Crystal  Space group  Case  Theory  Remark  Volume [Å^3/atom]  measured
rhombohedral Bi  R-3m  -  AM05  -  35  volume 35.38 Å³/atom (diffraction)
monoclinic ordered GaP0.5As0.5  Cm, #8  under biaxial strain of +2.4% in the (010) plane  GFN1-xTB (tight binding)  -  25  -
wurtzite HgTe  P63mc, #186  under biaxial strain of -1.5% in the (11-20) plane  LDA  -  33  unstrained HgTe (F-43m): volume 34.01 Å³/atom (diffraction)
hexagonal Ru3LaSi2  P6/mmm, #191  +3% axial strain in the [0001] direction  r2SCAN+SOC  doubtful: it relaxed to a cell whose proportions differ from the given one's by over 8%  17  unstrained Ru3LaSi2 (P63/m): volume 16.55 Å³/atom (diffraction)
rhombohedral ordered Si2.5GeSn0.5C  R3m, #160  -  PBEsol  -  17  -
Li2PbSi  P63/mmc  -  MACE-MPA-0 (machine-learned potential)  -  23  -
cubic Ga2PdLi  Fm-3m, #225  -  AM05  -  14  volume 13.87 Å³/atom (diffraction)
Ti5Cr2N7  C2/m  C2/m order with 33% unlike pairs  PBEsol  -  9  -
wurtzite CdSe  P63mc  -  r²SCAN  -  29  volume 28.05 Å³/atom (diffraction)
tetragonal TaSbO5  I4mm, #107  -  SevenNet-l3i5 (machine-learned potential)  -  19  -
Sr2SbCoO5  Ima2  -  PBE+U  -  15  -
monoclinic Sb2STe2  Cm, #8  at 1.5 GPa  rev-vdW-DF2  -  29  -